DFT results

Formula  Space group  System  Method  Remark  Result  experiment
MgZn3P2S  #123  -  PET-MAD-S 1.6 (machine-learned potential)  -  V/N 18.8 Å³ per atom  -
SrPbSn2O6  #123  -  PBEsol  -  heat of formation -1.85 eV/atom  -
MnFe4Co3  #35  -0.75% isotropic strain within the (001) plane  MEAM (force field)  -  strain energy per atom 1.384 meV atom⁻¹; average in-plane normal stress (+ tensile, − compressive) -2.606 GPa  -
Ga3P2As  #156  -  PBEsol  -  minimum optical phonon frequency ω_min at the Γ point (imaginary modes negative) 62.62 cm^-1  -
cubic BiFeO3  -  -  PBEsol  -  DOS within ~0.2 eV of EF 0.521 states/eV per atom; spin polarisation of the electronic states near the Fermi level -61.90 %; max. atomic spin moment ms 2.460 μ_B  BiFeO3 (R3c): ordered moment 3.8 μB (for Fe, approximate)
VS2  -  sheet, +2% biaxial strain in its plane  r2SCAN  -  net magnetic moment μ 0.33 μB/atom  -
In4SbBi3  Amm2  -1.6% uniaxial strain along [010]  PBE  -  DOS within ~0.2 eV of EF 0.272 states/eV per atom  -
Ca3Au8  #229  at 6 gigapascals  r2SCAN  -  V/N 20.8 Å³ per atom  -
ordered Ge0.375Sn0.375Si0.25  #8  -  PBE  -  V/N 28.9 Å³ per atom  -
Li2W2O7  #2  -2% isotropic strain within the (001) plane  r2SCAN  -  lattice constant a 4.972 Å; b-axis lattice constant 6.903 Å; lattice parameter c 8.494 Å; density ρ 6.120 g/cm3; average distance from each atom to its closest neighbor 1.827 Å; minimum first-shell distance around O 1.735 Å  Li2W2O7 (P-1): a = 5.056, b = 7.05, c = 8.29 Å (single crystal, single-crystal X-ray diffraction, on the paper's own axes)
Cu4In3GaO8  #164  -  PBEsol  -  V/N 12.9 Å³ per atom  -
CrZrHfN3  #156  constrained to the CrTiHfN3 lattice  r2SCAN  -  DOS within ~0.4 eV of EF 0.227 states/eV per atom; max. atomic spin moment ms 2.265 μ_B  -
CsRbMg2Cl6  #187  -2% isotropic strain within the (0001) plane  PBE0@PBE  -  calculated VBM–CBM gap 7.18 eV  -
HfPtSSe3  #156  -  PBE+D3(BJ)  -  V/N 22.0 Å³ per atom  -
ordered Mg0.5Zn0.5O  #156  -1.2% isotropic strain within the (0001) plane  AM05  -  CBM effective mass 0.27 m_0  -
NiBr2  R-3m  +2.4% biaxial strain in the (0001) plane  LDA  -  max. atomic spin moment ms 1.342 μ_B  unstrained NiBr2 (CdCl2 type, R-3m): ordered moment 2 μB (for Ni)
ordered InSe0.5S0.5  #31  -  PBE  -  hole effective mass mh* harmonically averaged over directions 0.640 m_0  -
SnYSbTe4  -  sheet, on the lattice of SnBiSbTe4  PBE  -  hole effective mass mh* harmonically averaged over directions 0.220 m_0  -
Si4Ge3Sn  P3m1  -  PBE  doubtful: it includes the strain energy of another functional's geometry  heat of formation 0.09 eV/atom  -
fcc Cu  -  -  PBE  -  C44 87.01 GPa  C44 75.8 GPa (fcc, single crystal, 298 K)
LaIr3  #166  at 4 gigapascals  LDA  -  calculated VBM–CBM gap 0.00 eV  LaIr3 (R-3m) at ambient pressure: band gap 0 eV (a metal, no gap)
Pb3S2Se  #71  uniaxial strain ε = -1.5% along [100]  optB88-vdW  -  strain energy per atom 1.208 meV atom⁻¹; applied uniaxial stress (σ > 0 for tension) -0.907 GPa  -
ordered In0.5Ga0.5Se  -  sheet, uniaxial Δa/a0 = +0.8%, with a the shortest lattice vector  PBEsol  -  resulting in-plane strain in the transverse direction -0.217 %  -
Fe3RhN  #221  -1.6% isotropic strain within the (111) plane  r2SCAN  doubtful  V/N 11.4 Å³ per atom  -